First-principles data

crystal, symmetry, case, theory, remark, result, experiment
HgTeSe2, -, "S substituting for Se in a sheet, 1 in 24", DFT-LDA, doubtful: it includes the strain energy of another functional's geometry, substitution energy E_sub -0.14 eV, -
cubic Mg₆Si₂N, Fm-3m, "point defect Co_Mg, substituted fraction x = 1/48", r2SCAN meta-GGA, -, substitution energy E_sub 1.30 eV, -
orthorhombic YZn₂Sn₂(001) surface, Cmcm, 8.6 Å thick layer, DFT (PBEsol), -, work function Φ 4.02 eV, -
monoclinic Sc₆SiTe₅(010) surface, C2/m, 18.3 Å thick layer, SevenNet-0 (machine-learned potential), -, surface formation energy 0.59 J/m^2, -
tetragonal BaYCuNiO₅, P4mm, "point defect Fe_Cu, substituted fraction x = 1/4", r2SCAN meta-GGA, -, lattice parameter a 3.849 Å; c 7.504 Å; average bond length at the dopant site (5 nearest neighbors) 1.919 Å; ΔV/V (per-atom volumes) 1.704 %, -
tetragonal ScNb₂Si₂(100) surface, P4/mbm, 6.9 Å thick layer, DFT (PBEsol), -, surface formation energy 2.74 J/m^2, -
orthorhombic CaPtAs, Pmc2₁, -, MS1, -, computed energy of the lowest unoccupied state relative to the highest occupied state 0.000 eV, -
orthorhombic CaF₂, Pnma, "neutral point defect Fᵢ, Ca-rich environment, 48 atoms per supercell", r²SCAN+D3(BJ)-ATM, doubtful: it includes the strain energy of another functional's geometry, E_f 7.41 eV, -
orthorhombic Ca₂Zn₇Cu₅Ge₄, Fmm2, -, DFT-LDA, -, electronic density of states near the Fermi level (within about 0.4 eV) 0.288 states/eV per atom, -
rhombohedral Hf₃N₄, R-3m, -, HSE12, -, computed smallest valence-to-conduction band gap at the same k-point 2.934 eV, "Hf3N4 (I-43d): band gap = 1.8 eV (at an unstated temperature, by x-ray absorption and emission)"
rhombohedral HfTa₂NbC₄(11-20) surface, R3m, 4.8 Å thick layer, HSE06 hybrid DFT, -, work function Φ 3.88 eV, -
VAl4O7, Cmcm, "neutral Al vacancy (site 2 of 2), 48-atom cell", r2SCAN meta-GGA, -, computed largest energy gap near the Fermi level 0.491 eV; computed energy of the lowest unoccupied state relative to the highest occupied state 0.391 eV, -
Hf3ZrSeTe7, -, "Bi substituting for Hf (site 1 of 3) in a sheet, 1 in 12", r²SCAN+rVV10, -, computed energy of the lowest unoccupied state relative to the highest occupied state 0.000 eV, -
MgS, F-43m, "neutral S interstitial, 54-atom cell, Mg-rich", r2SCAN meta-GGA, -, E_f 5.00 eV, -
triclinic Ag₃SbF₁₂, P-1, "neutral point defect V_Ag (2-fold site), vs. pure elements, 32 atoms/cell", r²SCAN+D3(BJ), -, E_f 3.38 eV, -
tetragonal MnFe₂Pt₂Ni₅, P4/mmm, "point defect Au_Ni (next to 4 Fe, 4 Ni and 4 Pt), 20% Au-doped", DFT (PBEsol), -, electronic density of states near the Fermi level (within about 0.4 eV) 1.188 states/eV per atom; spin polarisation near the Fermi level -25.81 %; M_tot per cell 11.31 μ_B; maximum site-projected spin moment 3.199 μ_B, -